Simulation summary

Task: estimate the r²SCANh result for In7GaSi8O28 (space group C2).
Answer: theoretical E$_{gap}$ 4.66 eV

Task: estimate the HSE06 result for SrCaGa4O8 (space group P21/c).
Answer: theoretical E$_{gap}$ 4.88 eV

Q: What does r2SCAN give for Pt$_{5}$TlP (space group P4/mmm, No. 123)?
A: The theoretical E$_{gap}$ is 0.00 eV.

Q: What does HSE06 give for NaGe$_{3}$SbTe$_{5}$ (space group Cm, No. 8)?
A: The theoretical E$_{gap}$ is 0.85 eV.

Q: What does G0W0 with spin-orbit coupling give for K$_{4}$CdO$_{3}$ (space group Cc, No. 9)?
A: The theoretical E$_{gap}$ is 3.20 eV.

Q: What does HSE06 give for Ca$_{5}$VO$_{6}$ (space group C2/m, No. 12)?
A: The theoretical E$_{gap}$ is 3.16 eV.

Q: What does DD-r²SCANH with spin-orbit coupling give for gold(I) iodide (space group P4$_{2}$/ncm, No. 138)?
A: The theoretical E$_{gap}$ is 2.26 eV.

Task: estimate the G0W0 with spin-orbit coupling result for smirnite (Bi$_{2}$O$_{2}$(TeO$_{3}$)).
Answer: theoretical E$_{gap}$ 3.53 eV
As measured, it has a band gap of 3.21 eV.

Task: estimate the HSE06 result for magnesium phosphide (space group P-3m1, No. 164).
Answer: theoretical E$_{gap}$ 1.84 eV
As measured, Mg3P2 (Ia-3) has a band gap of 1.6 eV (approximate value).

Task: estimate the HSE06 result for InAl$_{3}$P$_{4}$ (space group P-43m, No. 215).
Answer: theoretical E$_{gap}$ 2.41 eV

Task: estimate the HSE06 result for TlPrTe2 (space group R-3m) (remark: 4f levels left out).
Answer: theoretical E$_{gap}$ 0.98 eV

Q: What does r2SCAN give for lithium zirconium nitride (space group P-3m1, No. 164)?
A: The theoretical E$_{gap}$ is 2.12 eV.

Q: What does r²SCAN+rVV10 give for bismuthyl nitrate (space group Aem2, No. 39)?
A: The theoretical E$_{gap}$ is 3.34 eV.

Task: estimate the HSE06 result for Pr$_{3}$BiO$_{4}$Br$_{4}$ (space group P4mm, No. 99) (remark: 4f levels left out).
Answer: theoretical E$_{gap}$ 4.39 eV

Q: What does HSE06 give for SiC$_{6}$As$_{2}$H$_{18}$Cl$_{4}$ (space group P2$_{1}$/c, No. 14)?
A: The theoretical E$_{gap}$ is 5.17 eV.

Q: What does HSE06 give for protactinium oxytribromide (space group C2/m, No. 12)?
A: The theoretical E$_{gap}$ is 3.13 eV.

Task: estimate the r2SCAN result for Ba3SrSnO6 (space group R-3c).
Answer: theoretical E$_{gap}$ 3.68 eV

Task: estimate the r²SCAN+rVV10 result for CsSb$_{2}$S$_{4}$ (space group P-1, No. 2).
Answer: theoretical E$_{gap}$ 1.43 eV
Experiment gives it an optical gap of 2.05 eV (at an unstated temperature).

Task: estimate the r2SCAN result for Ti6Sn2N (space group P-3m1) (no spin).
Answer: theoretical E$_{gap}$ 0.00 eV

Q: What does r2SCAN give for Hf$_{13}$Ti$_{26}$C$_{26}$N (space group P-3, No. 147) (no spin)?
A: The theoretical E$_{gap}$ is 0.00 eV.

Q: What does HSE06 give for Te$_{17}$Se$_{12}$ (space group P1, No. 1)?
A: The theoretical E$_{gap}$ is 0.99 eV.

Q: What does r²SCAN+rVV10 give for MgPt$_{7}$Si$_{2}$ (space group I4/mmm, No. 139)?
A: The theoretical E$_{gap}$ is 0.00 eV.

Task: estimate the an optimally tuned hybrid with spin-orbit coupling result for BaZnOTe (space group Cmcm, No. 63).
Answer: theoretical E$_{gap}$ 2.82 eV

Q: What does HSE06 give for ilmenite sodium antimonate?
A: The theoretical E$_{gap}$ is 4.76 eV.
Experimentally, it has a band gap of 3.6 eV (ilmenite).